First-principles data

HSEsol run on orthorhombic BiTaO4 (bismuth tantalate) (No. 52) finished: a = 5.604 Å, lattice parameter b = 11.702 Å, c = 4.942 Å; vs measured: a = 5.638, b = 11.773, c = 4.961 Å (diffraction, on the paper's own axes)
B3LYP run on Yb2Ni12P7 (P-6) finished: a = 9.128 Å, c = 3.704 Å; vs measured: a = 9.051, c = 3.658 Å (diffraction)
r2SCAN+rVV10 run on anatase (titania) finished: a = 3.776 Å, c = 9.529 Å; vs measured: a = 3.776, c = 9.486 Å (anatase)
B3LYP run on α-yttrium finished: a = 3.671 Å, c = 5.857 Å; vs measured: a = 3.647 Å
HSE06+D3 run on germanium-I finished: a = 5.619 Å; vs measured: a = 5.658 Å (diamond, table headed low temperature)
MS2 run on Heusler Ru2TiSn (No. 225) finished: a = 6.222 Å
r2SCAN+rVV10 run on Na2Ta4O11 (R-3c) finished: a = 6.193 Å, c = 36.598 Å; vs measured: a = 6.209, c = 36.609 Å (natrotantite)
LDA run on BaSm2CuO5 (Pnma) finished: a = 12.163 Å, lattice parameter b = 5.660 Å, c = 7.156 Å; vs measured: a = 12.405, b = 5.744, c = 7.283 Å (diffraction, on the paper's own axes)
revPBE+D3 run on monoclinic K6Yb3P5S20 (No. 15) (remark: it relaxed far from the starting structure) finished: a = 26.813 Å, lattice parameter b = 12.334 Å, c = 24.783 Å, ∠(a, c) = 116.91 °
AM05 run on spinel ZnGa2O4 (Fd-3m) finished: a = 8.354 Å; vs measured: a = 8.37 Å (spinel)
r2SCAN+D3 run on tolbachite (cupric chloride) (No. 12) finished: a = 6.800 Å, lattice parameter b = 3.288 Å, c = 6.571 Å, ∠(a, c) = 119.31 °; vs measured: a = 6.904, b = 3.3, c = 6.824 Å (298 K, powder X-ray diffraction, on the paper's own axes)
vdW-DF3-opt2 run on orthorhombic CrCl2 (chromous chloride) (No. 58) finished: a = 5.829 Å, lattice parameter b = 6.518 Å, c = 3.403 Å; vs measured: a = 6.621, b = 5.957, c = 3.48 Å (diffraction, on the paper's own axes)